First-principles data

When orthorhombic VPa2BaN5 (Immm, orthorhombic) is calculated with DFT-r2SCAN, the mass density is 9.23 g cm⁻³, the energy relative to competing phases is 4 meV/atom and the cohesive energy is 6.49 eV atom⁻¹. We ran r2SCAN+rVV10 on monoclinic Fe2TlSe2 (C2/m, monoclinic) and found that its computed band-gap energy is 0.0 eV. Experimentally, CsCdCl3 (Pm-3m) has a volume of 28.12 Å³/atom (diffraction). We ran DFT-PBE on cubic perovskite caesium cadmium chloride and found that its atomic volume is 30 A^3/atom. When orthorhombic CoMn4Ge4 (Pmm2, orthorhombic) is calculated with DFT-r2SCAN, the net magnetic moment μ is 1.5 μB/atom. When monoclinic Ru2GaRbO6 (P2_1/m, monoclinic) (spin polarisation off) is calculated with r2SCAN+rVV10, the atomic volume is 15 A^3/atom. When trigonal Ni3Y2CaSb3 (P3m1, trigonal) is calculated with DFT-PBE, the net magnetic moment μ is 0.0 μB/atom. We ran DFT-r2SCAN on rhombohedral LuDyS3 (R32, rhombohedral) and found that its mass density is 5.87 g cm⁻³ and its energy relative to competing phases is 20 meV/atom. When TiCl3 (hexagonal) is measured, the density is 2.64 g/cm³ (298 K). When TiCl3 (phase not stated) is measured, the cohesive energy is 3.93 eV per atom (heats of formation). We ran r2SCAN+rVV10 on TiCl3 (P-31c) and found that its mass density is 2.73 g cm⁻³, its energy relative to competing phases is -80 meV/atom and its cohesive energy is 4.20 eV atom⁻¹. When rhombohedral Ag3Cs3P2 (R-3m, rhombohedral) is calculated with DFT-HSE06, the computed band-gap energy is 2.1 eV. When LaZrF7 (P21) is calculated with r2SCAN+rVV10, the computed band-gap energy is 7.1 eV. When rhombohedral Co17Sc2 (R-3m, rhombohedral) is calculated with DFT-r2SCAN, the maximum local magnetic moment is 1.95 μB, the saturation magnetization is 1.45 T, the abs((N_↑ − N_↓)/(N_↑ + N_↓)) at E_F is 63 % and the energy by which FM order is favored over the best competing order is 104 meV per magnetic atom. When orthorhombic BaSbBr (Pnma, orthorhombic) is calculated with DFT-PBE, the mass density is 5.03 g cm⁻³, the energy relative to competing phases is 51 meV/atom and the cohesive energy is 3.44 eV atom⁻¹. We ran r2SCAN+rVV10 on trigonal In3Pd2Na2 (P-3m1, trigonal) (spin polarisation off) and found that its mass density is 5.95 g cm⁻³, its cohesive energy is 3.04 eV atom⁻¹ and its density of states at the Fermi level is 0.464 per eV per atom. We ran r2SCAN+U on hexagonal Ti3Rb2F14 (P-6, hexagonal) and found that its ΔH_f is -3.5 eV atom⁻¹. We ran DFT-PBE on BaSn(SO4)2 (I-4) and found that its atomic volume is 14 A^3/atom. When triclinic TcWNa2O6 (P-1, triclinic) is calculated with r2SCAN+U, the atomic volume is 11 A^3/atom. In experiments on SnGeS3 (P21/c), the volume is 24.47 Å³/atom (diffraction). When monoclinic SnGeS3 (P2_1/c, monoclinic) is calculated with r2SCAN+rVV10, the atomic volume is 24 A^3/atom. When hexagonal Fe2Cs3F9 (P6_3/mmc, hexagonal) is calculated with r2SCAN+U, the mass density is 4.09 g cm⁻³ and the energy relative to competing phases is 18 meV/atom. When NaReO(PO4) (C2/c) is calculated with DFT-r2SCAN, the atomic volume is 12 A^3/atom. When monoclinic SnLa2Na2Se5 (C2/m, monoclinic) is calculated with r2SCAN+rVV10, the ΔH_f is -1.7 eV atom⁻¹. We ran DFT-r2SCAN on orthorhombic Pd2Lu7Te2 (Imm2, orthorhombic) and found that its mass density is 10.05 g cm⁻³, its energy relative to competing phases is -12 meV/atom, its cohesive energy is 4.79 eV atom⁻¹ and its density of states at the Fermi level is 0.77 per eV per atom. Experimentally, AgO (P21/c) has a formation enthalpy of -12 kJ/mol (at 298 K). When AgO (P21/c) is calculated with r2SCANh, the ΔH_f is -0.1 eV atom⁻¹. When Li5AlO4 (P-4m2) is calculated with DFT-PBEsol, the ΔH_f is -2.2 eV atom⁻¹. When orthorhombic Ta2Hf4O13 (Ima2, orthorhombic) is calculated with DFT-r2SCAN, the mass density is 10.66 g cm⁻³, the energy relative to competing phases is 38 meV/atom and the cohesive energy is 7.62 eV atom⁻¹. We ran r2SCAN+rVV10 on monoclinic Cd3MnNaP3 (Pm, monoclinic) and found that its atomic volume is 21 A^3/atom. When monoclinic FeCdF4 (P2_1/c, monoclinic) is calculated with r2SCAN+U, the net magnetic moment μ is 0.0 μB/atom. We ran r2SCAN+rVV10 on U(OH)3Cl (R3m) and found that its atomic volume is 12 A^3/atom. We ran DFT-r2SCAN on orthorhombic Ni2Sc2Lu2C5 (Pmm2, orthorhombic) and found that its net magnetic moment μ is 0.0 μB/atom. We ran r2SCAN+U+rVV10 on tetragonal Cr3Rb4Cl10 (I4/mmm, tetragonal) and found that its mass density is 3.23 g cm⁻³, its energy relative to competing phases is 3 meV/atom and its density of states at the Fermi level is 0.13 per eV per atom. When pyrite-type ruthenium ditelluride is calculated with DFT-HSE06, the computed direct band gap is 0.99 eV. When orthorhombic PbCaBa (Pnma, orthorhombic) is calculated with r2SCAN+rVV10, the net magnetic moment μ is 0.0 μB/atom. We ran PBE force theorem, Monte Carlo on tetragonal MnCsCl4 (P4/mbm, tetragonal) (transition: Néel) and found that its Néel temperature T_N from force-theorem exchange parameters is 117 K.